formula	space group	measured	functional	result
Na3Cr4F12	R-3	-	r2SCAN+U	magnetization 0.71 T
IrNi6W	Fmmm	-	r2SCAN meta-GGA	interband contribution to ε_2 at 3 eV 18; interband contribution to ε_2 at 5 eV 7.4
Ba4Se3Te	I4/mmm	-	HSE06 hybrid DFT	computed minimum direct energy gap 2.61 eV; computed energy gap including spin-orbit interaction 2.40 eV; computed SOC-corrected minimum direct gap 2.40 eV
CaMg2Sr4	R-3m	-	r2SCAN meta-GGA	absolute value of the nuclear quadrupole coupling constant of magnesium 2.75 MHz; frequency of the uppermost Mg NQR line 0.826 MHz
BiSbSe2Te	R3m	BiSbSe2Te (tetradymite solid solution, R-3m): band gap = 0.3 eV (77 K, scanning tunneling spectroscopy)	HSE06 hybrid DFT	computed band gap 0.73 eV
La2Ni2Y3	C2/m	-	r2SCAN meta-GGA	n(La 5d) per atom summed over filled states 2.5; occupied La 5d band centre relative to E_F -1.36 eV; n(La 4f) per atom summed over filled states 0.1; occupied La 4f band centre relative to E_F -1.16 eV; n(Y 4d) per atom summed over filled states 2.0; occupied Y 4d band centre relative to E_F -1.46 eV
AsBa2Pt4Sb3	P-4m2	-	r2SCAN meta-GGA	computed energy gap including spin-orbit interaction 0.00 eV
Ca2O9V2	C2/c	-	r2SCAN meta-GGA	bulk modulus B 43 GPa
Co2Ti3W	P4/mmm	-	r2SCAN meta-GGA	ρλ along the worst axis 15.1 ×10⁻¹⁶ Ω m²; transport spin polarization 10 %
CoMnS4	P21/c	-	r2SCAN meta-GGA	density of states at the Fermi level 0.24 per eV per atom
Ga2Sc5	Ibam	-	r2SCAN meta-GGA	magnetization 0.19 T; spin polarization ratio at the Fermi level 26 %
SrAuSbSe3	P21/m	-	r2SCAN+rVV10	interband contribution to ε_2 at 0.5 eV 26; interband contribution to ε_2 at 0.75 eV 6.5; interband contribution to ε_2 at 1 eV 3.1; interband contribution to ε_2 at 1.25 eV 3.2; interband contribution to ε_2 at 1.5 eV 4.6; interband contribution to ε_2 at 2 eV 6.7
MgTa4Rh5	P4/mmm	-	r2SCAN meta-GGA	lightness (L*) 80; color coordinate a* -3; CIE b* 4; metric chroma C*_ab 5
P2S6Zr	Fdd2	-	r2SCAN+rVV10	energy separation between the two highest valence bands 0.12 eV
KNpO4Rb	I4mm	-	r2SCAN+U	formation energy -2.66 eV/atom
C6FLi3N6O6Sr2	P63/m	-	r2SCAN meta-GGA	formation energy -1.46 eV/atom